Crystal & Space group & Case & observed & Functional & Remark & Result \\
\hline
layered hexagonal aluminium nitride (10$\bar{1}$0) & P6$_3$/mmc & 11.4 Å film & - & PBE & - & surface energy σ 1.9 J/m2 \\
1T-PtSe2 & P-3m1 & sheet, 1 layer & PtSe2 (layered 1T, P-3m1): band gap = 0.6 eV (few layers, 2 layers, scanning tunneling spectroscopy) & LDA & - & computed band gap E$_g$ 1.3 eV \\
triclinic TaNb$_2$WO$_8$ & P$\bar{1}$ & - & - & rSCAN & - & N(E) within ~0.4 eV of E$_F$ 0.430 states/eV per atom \\
SiGe15 & P3m1 & neutral Si-on-Ge antisite (site 4 of 15), 48-atom cell, Ge-rich & - & LDA & doubtful: it includes the strain energy of another functional's geometry & E$_f$ -0.3 eV \\
CuPt-ordered GaP$_{0.5}$As$_{0.5}$ (11$\bar{2}$0) & R3m & 4.0 Å film & - & MACE-MPA-0 (machine-learned potential) & - & surface energy σ 0.6 J/m2 \\
rhombohedral ordered Sn$_{0.25}$Si$_{0.25}$Ge$_{0.5}$ (11$\bar{2}$0) & R3m & 4.2 Å film, hydrogen-capped & - & PBE & - & computed band gap E$_g$ 1.8 eV \\
diaspore (HAlO$_2$) & - & (010) facet, 4.3 Å film & HAlO2 (boehmite, Cmcm): mean surface energy = 0.5 J/m² & PET-MAD-S 1.6 (machine-learned potential) & - & surface energy σ 1.8 J/m2 \\
monoclinic SnGeSi (100) & C2/m & 18.7 Å film, hydrogen-capped & - & PBEsol & - & E$_{vac}$ − E$_{CBM}$ 4.1 eV \\
spinel FeCo$_2$O$_4$ & - & - & saturation moment per atom = 0.14 μB (spinel, 0 K) & rSCAN & - & net magnetization 1.4 μB/atom \\
Ag & Fm-3m & (111) surface, 4.8 Å film & - & r2SCAN+rVV10 & doubtful & N(E) within ~0.2 eV of E$_F$ 0.288 states/eV per atom \\
beta-YPS (110) & - & 5.4 Å film & - & PBE & - & average distance from each atom to its closest neighbor 1.743 Å; film thickness (nucleus to nucleus) 4.144 Å; shortest interatomic distance d$_{min}$ 1.628 Å \\
C14 Be$_2$Cr & - & neutral boron in an interstitial position, 36-atom cell, Be-rich & - & PET-OMat-S (machine-learned potential) & - & E$_f$ 2.7 eV \\
wurtzite zinc monoxide (10$\bar{1}$0) & - & 11.2 Å film & - & r2SCAN & doubtful: it includes the strain energy of another functional's geometry & surface energy σ 1.1 J/m2 \\
M'-yttrium orthotantalate (010) & - & 16.6 Å film & bulk YTaO4 (C2/c): band gap = 5.0 eV (transmittance) & HSE06@PBE & - & computed minimum direct band gap 6.110 eV \\
MoPb2 & P6222 & (0001) surface, 5.0 Å film & - & PBEsol & - & surface energy σ 0.2 J/m2 \\
TaMoS4 & Pm & sheet, 2 layers & - & optB88-vdW & - & work function Φ 6.2 eV \\
rammelsbergite (nickel diarsenide) & Pnnm & (010) facet, 14.4 Å film & - & r2SCAN & doubtful: it includes the strain energy of another functional's geometry & surface energy σ 1.1 J/m2 \\
trigonal Ba$_5$Ta$_2$Nb$_2$O$_{15}$ & P$\bar{3}$m1 & - & - & PBEsol & - & bulk modulus 125 GPa \\
triclinic ordered PbS$_{0.25}$Se$_{0.25}$Te$_{0.5}$ & P$\bar{1}$ & neutral sulfur antisite on the selenium site, 32-atom cell & - & HSE06 & - & computed largest eigenvalue gap in the neighborhood of the Fermi level 1.212 eV; computed E$_{gap}$ (HOMO-LUMO) 1.212 eV \\
rubidium bromide (RbBr) & - & slab model of the (001) surface, about 10 Å thick, with K for the outermost Rb & - & vdW-DF-C09 & - & E$_{vac}$ − E$_{CBM}$ 1.2 eV \\
monoclinic Ta$_2$NbVN$_4$ & Cm & neutral tantalum vacancy (site 1 of 2), 24-atom cell & - & HSE06 & - & net magnetic moment of the simulation cell (spin only) 1.152 μ_B; largest local magnetic moment (spin contribution) 0.978 μ_B \\
In2TeSe & - & sheet & - & r2SCAN & doubtful & IP 5.9 eV \\
YB6 & Pm-3m & neutral B interstitial, 28-atom cell & - & r2SCAN & - & N(E) within ~0.4 eV of E$_F$ 0.092 states/eV per atom \\
6H-perovskite NaBa$_3$Ru$_2$O$_9$ & - & - & a = 5.873, c = 14.468 Å (293 K, diffraction) & PBE & not the ground state & unit-cell edge length a 5.911 Å; cell parameter along the c axis 14.69 Å \\